Calculated properties

rhombohedral InScNa2Br6 [No. 146] was studied in DFT-r2SCAN, where its density equals 3.588 g/cm³, its mean distance to the nearest neighbour equals 2.768 Å, its lattice constant a equals 7.360 Å, its lattice constant c equals 20.28 Å and its mean distance from the Na site to its 6 nearest neighbours equals 2.985 Å.
GaCu3 [Pm-3m] was studied in DFT-r2SCAN, where its density equals 8.902 g/cm³, its mean distance to the nearest neighbour equals 2.580 Å, its lattice constant a equals 3.648 Å and its mean distance from the Ga site to its 12 nearest neighbours equals 2.580 Å.
Within DFT-r2SCAN, monoclinic BiIn2LaTe2S2 [No. 10] is found to have a density of 5.709 g/cm³, a mean distance to the nearest neighbour of 3.051 Å, a lattice constant a of 7.607 Å, a lattice constant b of 4.391 Å, a lattice constant c of 8.347 Å and a β of the conventional cell of 110.7 °.
Within DFT-r2SCAN, SrTe2 [I4/mcm] is found to have a density of 5.379 g/cm³, a mean distance to the nearest neighbour of 3.017 Å, a lattice constant a of 7.068 Å, a lattice constant c of 8.475 Å and a mean distance from the Sr site to its 8 nearest neighbours of 3.456 Å.
Within DFT-HSE06, Rb2AuI [P4/mmm] is found to have a density of 5.015 g/cm³, a mean distance to the nearest neighbour of 3.746 Å, a lattice constant a of 4.347 Å, a lattice constant c of 8.671 Å and a mean distance from the I site to its 8 nearest neighbours of 3.792 Å.
cubic NbGaO4 [No. 216] was studied in DFT-HSE06, where its density equals 2.530 g/cm³, its mean distance to the nearest neighbour equals 1.819 Å, its lattice constant a equals 8.411 Å and its mean distance from the Ga site to its 4 nearest neighbours equals 1.819 Å.
Within r²SCAN+D3(BJ), trigonal Ti2ZrS2Se4 [No. 156] is found to have a density of 4.721 g/cm³, a mean distance to the nearest neighbour of 2.539 Å, a lattice constant a of 3.585 Å, a lattice constant c of 17.92 Å and a mean distance from the Ti site to its 6 nearest neighbours of 2.533 Å.
MgRuAl [Pmmm] was studied in DFT-r2SCAN, where its density equals 4.618 g/cm³, its mean distance to the nearest neighbour equals 2.577 Å, its lattice constant a equals 2.898 Å, its lattice constant b equals 4.061 Å, its lattice constant c equals 4.655 Å and its mean distance from the Al site to its 4 nearest neighbours equals 2.494 Å.
Pb4P2IBr [P2/m] was studied in DFT-r2SCAN, where its density equals 7.389 g/cm³, its mean distance to the nearest neighbour equals 3.026 Å, its lattice constant a equals 7.402 Å, its lattice constant b equals 4.313 Å, its lattice constant c equals 8.126 Å and its β of the conventional cell equals 108.0 °.
trigonal Ag2SrBaAs2 [No. 164] was studied in DFT-r2SCAN, where its density equals 6.208 g/cm³, its mean distance to the nearest neighbour equals 2.899 Å, its lattice constant a equals 4.582 Å, its lattice constant c equals 8.687 Å and its mean distance from the As site to its 3 nearest neighbours equals 2.646 Å.
Within DFT-PBEsol, orthorhombic MgBa [No. 74] is found to have a density of 3.477 g/cm³, a mean distance to the nearest neighbour of 3.408 Å, a lattice constant a of 4.075 Å, a lattice constant b of 6.133 Å, a lattice constant c of 12.35 Å and a mean distance from the Mg site to its 2 nearest neighbours of 3.065 Å.
tetragonal In2CuLiTe4 [No. 121] was studied in DFT-r2SCAN, where its density equals 5.319 g/cm³, its mean distance to the nearest neighbour equals 2.664 Å, its lattice constant a equals 6.338 Å, its lattice constant c equals 12.60 Å and its mean distance from the Li site to its 4 nearest neighbours equals 2.734 Å.
Within DFT-PBEsol, Sn4Cd2SeTe5 [P3m1] is found to have a density of 6.793 g/cm³, a mean distance to the nearest neighbour of 3.037 Å, a lattice constant a of 4.369 Å, a lattice constant c of 20.95 Å and a mean distance from the Cd site to its 6 nearest neighbours of 2.986 Å.
Within DFT-r2SCAN, cubic SnAgSc2 [No. 225] is found to have a density of 6.224 g/cm³, a mean distance to the nearest neighbour of 3.016 Å, a lattice constant a of 6.964 Å and a mean distance from the Sc site to its 8 nearest neighbours of 3.016 Å.
Nb2Os3Sn2 [R3m] was studied in DFT-r2SCAN, where its density equals 13.23 g/cm³, its mean distance to the nearest neighbour equals 2.684 Å, its lattice constant a equals 4.465 Å, its lattice constant c equals 21.68 Å and its mean distance from the Os site to its first shell of neighbours equals 2.872 Å.
Within DFT-r2SCAN, cubic CuAu [No. 221] is found to have a density of 14.92 g/cm³, a mean distance to the nearest neighbour of 2.661 Å, a lattice constant a of 3.072 Å and a shortest distance from Au to another atom of 2.661 Å. In the lab, CuAu (tetra-auricupride, P4/mmm) shows a density of 15.03 g/cm³.
La2RhNi2 [Immm] was studied in DFT-r2SCAN, where its density equals 8.465 g/cm³, its mean distance to the nearest neighbour equals 2.640 Å, its lattice constant a equals 4.659 Å, its lattice constant b equals 4.922 Å, its lattice constant c equals 8.523 Å and its mean distance from the Rh site to its 4 nearest neighbours equals 2.624 Å.
zinc-blende InP (-1.5% (110) biaxial strain) was studied in DFT-r2SCAN, where its density equals 4.796 g/cm³, its mean distance to the nearest neighbour equals 2.534 Å, its shortest distance from P to its first shell of neighbours equals 2.534 Å, its longest distance from P to its first shell of neighbours equals 2.548 Å and its strain normal to the (110) plane equals 1.078 %. Experimentally, unstrained InP (F-43m) has a density of 4.81 g/cm³.
hexagonal HfYN [No. 187] was studied in DFT-r2SCAN, where its density equals 8.869 g/cm³, its mean distance to the nearest neighbour equals 2.497 Å, its lattice constant a equals 3.301 Å, its lattice constant c equals 11.17 Å and its mean distance from the Y site to its 3 nearest neighbours equals 2.352 Å.
Within DFT-r2SCAN, orthorhombic CdAgCsSe2 [No. 67] is found to have a density of 5.392 g/cm³, a mean distance to the nearest neighbour of 2.776 Å, a lattice constant a of 6.554 Å, a lattice constant b of 14.73 Å, a lattice constant c of 6.522 Å and a mean distance from Ag to its 2 nearest neighbours of 2.481 Å.
tetragonal Rh4Ti [No. 139] was studied in DFT-r2SCAN, where its density equals 10.81 g/cm³, its mean distance to the nearest neighbour equals 2.656 Å, its lattice constant a equals 2.752 Å, its lattice constant c equals 18.64 Å and its mean distance from the Ti site to its 12 nearest neighbours equals 2.690 Å.
Within DFT-r2SCAN, monoclinic Ga3SbS3 [No. 8] is found to have a density of 4.023 g/cm³, a mean distance to the nearest neighbour of 2.306 Å, a lattice constant a of 13.39 Å, a lattice constant b of 3.903 Å, a lattice constant c of 6.851 Å and a β of the conventional cell of 99.92 °.
Rh4CuAl5 [P-6m2] was studied in DFT-r2SCAN, where its density equals 7.295 g/cm³, its mean distance to the nearest neighbour equals 2.543 Å, its lattice constant a equals 2.881 Å, its lattice constant c equals 19.32 Å and its mean distance from the Rh site to its 12 nearest neighbours equals 2.711 Å.
orthorhombic CdSr2BaTe4 [No. 65] was studied in DFT-r2SCAN, where its density equals 5.293 g/cm³, its mean distance to the nearest neighbour equals 3.240 Å, its lattice constant a equals 9.368 Å, its lattice constant b equals 13.37 Å, its lattice constant c equals 4.686 Å and its mean distance from the Cd site to its 6 nearest neighbours equals 3.158 Å.
Within DFT-r2SCAN, tetragonal PdNiSc2 [No. 123] is found to have a density of 6.336 g/cm³, a mean distance to the nearest neighbour of 2.764 Å, a lattice constant a of 3.195 Å, a lattice constant c of 6.547 Å and a mean distance from the Ni site to its 8 nearest neighbours of 2.737 Å.
tetragonal PdCoMn4Ti6 [No. 139] was studied in DFT-r2SCAN, where its density equals 6.953 g/cm³, its mean distance to the nearest neighbour equals 2.551 Å, its lattice constant a equals 4.223 Å, its lattice constant c equals 18.01 Å and its mean distance from the Ti site to its first shell of neighbours equals 2.701 Å.
CdGeO3 ilmenite was studied in DFT-r2SCAN, where its density equals 6.834 g/cm³, its mean distance to the nearest neighbour equals 1.948 Å, its lattice constant a equals 5.111 Å, its lattice constant c equals 15.02 Å and its mean distance from the Cd site to its 3 nearest neighbours equals 2.195 Å. Experimentally, it has a = 5.099, c = 14.932 Å (structure refinement). Experimentally, CdGeO3 (diopside type, C2/c) has a density of 5.7 g/cm³ (direct density measurement).
hexagonal PdAgH3 [No. 194] was studied in DFT-PBEsol, where its density equals 7.712 g/cm³, its mean distance to the nearest neighbour equals 1.899 Å, its lattice constant a equals 4.533 Å, its lattice constant c equals 5.260 Å and its mean distance from the Ag site to its 6 nearest neighbours equals 2.267 Å.
Within DFT-r2SCAN, Sr2TlInCl2Br4 [Pm] is found to have a density of 4.242 g/cm³, a mean distance to the nearest neighbour of 3.047 Å, a lattice constant a of 7.702 Å, a lattice constant b of 4.743 Å, a lattice constant c of 9.485 Å and a β of the conventional cell of 90.64 °.
Within DFT-r2SCAN, Ca2SnO4 [Pnma] is found to have a density of 4.012 g/cm³, a mean distance to the nearest neighbour of 2.062 Å, a lattice constant a of 11.53 Å, a lattice constant b of 6.803 Å, a lattice constant c of 5.546 Å and a mean distance from the Sn site to its 4 nearest neighbours of 1.965 Å.
Within DFT-r2SCAN, hexagonal Ga5AgSc3 [No. 189] is found to have a density of 6.132 g/cm³, a mean distance to the nearest neighbour of 2.662 Å, a lattice constant a of 6.675 Å, a lattice constant c of 4.151 Å and a mean distance from the Ag site to its 9 nearest neighbours of 2.735 Å.
Within DFT-r2SCAN, antiperovskite AlLa3C is found to have a density of 5.322 g/cm³, a mean distance to the nearest neighbour of 2.826 Å, a lattice constant a of 5.219 Å and a mean distance from the C site to its 6 nearest neighbours of 2.610 Å.